Simulation summary

Calculations on the (001) facet of Zr2AuC (Cmcm) (slab thickness = 9.3 Å) with HSE06 yield a density of states within about 0.2 eV of the Fermi level of 0.592 states/eV per atom.
With HISS, we obtain for the (11-20) surface of Ca2LaN2 (R-3m) (3.7 Å film) a density of states within about 0.2 eV of the Fermi level of 0.196 states/eV per atom.
Calculations on the (10-10) facet of Ti3Pd4In2 (P-3m1) (slab thickness = 15.4 Å) with r2SCAN yield a density of states within about 0.2 eV of the Fermi level of 0.767 states/eV per atom, a spin polarisation near the Fermi level of 9.25 % and a largest spin moment on one atom of 0.923 μB.
With HSE06, we obtain for a (110) slab of CaPtZn3 (t_film ≈ 10 Å, surface ∥ parent {112}_tet, La replacing the outermost Ca) a density of states within about 0.2 eV of the Fermi level of 0.401 states/eV per atom.
With BEEF-vdW, we obtain for a (110) slab of Pt3Ag7 (thickness ≈ 9 Å, indexed as {111} in the underlying cubic cell, Hg substituted for the outermost Ag) (remark: doubtful) a density of states within about 0.2 eV of the Fermi level of 0.500 states/eV per atom.
With PBEsol, we obtain for the (100) surface of PdZn3 (I4/mmm) (7.5 Å film) a density of states within about 0.2 eV of the Fermi level of 0.361 states/eV per atom.
Calculations on a (010) slab of NiV2Se4 (with a thickness of about 8 Å) with HSE06 yield a density of states within about 0.2 eV of the Fermi level of 0.341 states/eV per atom.
With r2SCAN+SOC, we obtain for MgPd4Sn2 (R-3m) a density of states within about 0.2 eV of the Fermi level of 0.445 states/eV per atom.
With r2SCAN, we obtain for the (001) facet of Cr3C (Pnma) (slab thickness = 11.2 Å) a density of states within about 0.2 eV of the Fermi level of 0.725 states/eV per atom.
With LDA, we obtain for the (100) facet of NbRhNi (Amm2) (slab thickness = 9.6 Å) a density of states within about 0.2 eV of the Fermi level of 0.802 states/eV per atom.
Calculations on an atomically thin sheet of Pd2Te2SeS (P3m1) (1L) with rVV10 yield a density of states within about 0.2 eV of the Fermi level of 0.469 states/eV per atom.
Calculations on the (10-10) surface of Sc3Pt2Ga3 (P-62m) (6.1 Å film) with HSE12 (remark: doubtful) yield a density of states within about 0.2 eV of the Fermi level of 0.479 states/eV per atom.
With r2SCAN, we obtain for a (100) slab of Au3Sn4 (roughly 8 angstroms thick, using the ordered phase's crystallographic axes, outermost tin atoms replaced by germanium) (remark: doubtful) a density of states within about 0.2 eV of the Fermi level of 0.316 states/eV per atom.
With rVV10, we obtain for the (100) facet of BaZn2InSn (P4/nmm) (slab thickness = 9.3 Å) (remark: doubtful) a density of states within about 0.2 eV of the Fermi level of 0.430 states/eV per atom.
With r2SCAN+SOC, we obtain for Pd5Au (C2/m) a density of states within about 0.2 eV of the Fermi level of 1.675 states/eV per atom.
Calculations on the (001) facet of Ta3Au2 (I4/mmm) (slab thickness = 22.8 Å) with r2SCAN+SOC yield a density of states within about 0.2 eV of the Fermi level of 0.686 states/eV per atom.
Calculations on the (100) facet of Pt2CuGa (I4/mmm) (slab thickness = 9.9 Å) with optB86b-vdW (remark: doubtful) yield a density of states within about 0.2 eV of the Fermi level of 0.409 states/eV per atom.
Calculations on the (11-20) facet of MoRu4Co (P-6m2) (slab thickness = 6.7 Å) with HSE06 yield a density of states within about 0.2 eV of the Fermi level of 0.613 states/eV per atom, a spin polarisation near the Fermi level of -2.57 % and a largest spin moment on one atom of 2.295 μB.
With mTASK, we obtain for the (110) facet of AgSn (I4/m) (slab thickness = 7.5 Å) a density of states within about 0.2 eV of the Fermi level of 0.321 states/eV per atom.
With r2SCAN, we obtain for the (10-10) surface of ScS (P63/mmc) (9.2 Å film) a density of states within about 0.2 eV of the Fermi level of 0.617 states/eV per atom.
Calculations on FeCo4 (I4/m) with HSE06 yield a density of states within about 0.2 eV of the Fermi level of 0.366 states/eV per atom, a spin polarisation near the Fermi level of -41.34 % and a largest spin moment on one atom of 3.273 μB.
With LDA, we obtain for the (001) facet of YCo4Sn2Ge4 (I-42m) (slab thickness = 8.3 Å) a density of states within about 0.2 eV of the Fermi level of 0.611 states/eV per atom.
With r2SCAN+SOC, we obtain for the (100) facet of LaCuZnGa2 (I-4m2) (slab thickness = 8.5 Å) a density of states within about 0.2 eV of the Fermi level of 0.603 states/eV per atom.
With HISS, we obtain for the (100) surface of Ag2Cu3 (P4/mmm) (6.9 Å film) a density of states within about 0.2 eV of the Fermi level of 0.206 states/eV per atom.
Calculations on Hf3Cu4Si2 (P-62m) with r2SCAN+SOC yield a density of states within about 0.2 eV of the Fermi level of 0.307 states/eV per atom.
Calculations on the (11-20) facet of HfZr2TiN4 (P3m1) (slab thickness = 7.7 Å) with PBEsol yield a density of states within about 0.2 eV of the Fermi level of 0.585 states/eV per atom.
Calculations on the (001) facet of MgAuAg3 (Cmcm) (slab thickness = 8.1 Å) with MS-PBEl yield a density of states within about 0.2 eV of the Fermi level of 0.346 states/eV per atom.
With HSE06, we obtain for the (101) facet of MoCo3Al2 (P4/mmm) (slab thickness = 13.1 Å) a density of states within about 0.2 eV of the Fermi level of 0.202 states/eV per atom.
Calculations on DyMn2Ge2 (I4/mmm) with PBEsol+SOC yield a density of states within about 0.2 eV of the Fermi level of 1.855 states/eV per atom, a largest spin moment on one atom of 4.523 μB and a largest orbital moment on one atom, in size of 2.801 μB. Experimentally, it has an ordered moment of 10.2 μB (for Dy, neutron diffraction).
With vdW-DF-cx, we obtain for TaWS3Se (Cm) a density of states within about 0.2 eV of the Fermi level of 0.486 states/eV per atom.
With HSE06, we obtain for a (100) slab of ScHfIr2 (thickness ≈ 9 Å, indexed as {110} in the underlying cubic cell, Pt substituted for the outermost Ir) a density of states within about 0.2 eV of the Fermi level of 0.413 states/eV per atom.
Calculations on the (001) facet of Ba2IrO4 (I4/mmm) (slab thickness = 6.6 Å) with LDA yield a density of states within about 0.2 eV of the Fermi level of 0.549 states/eV per atom.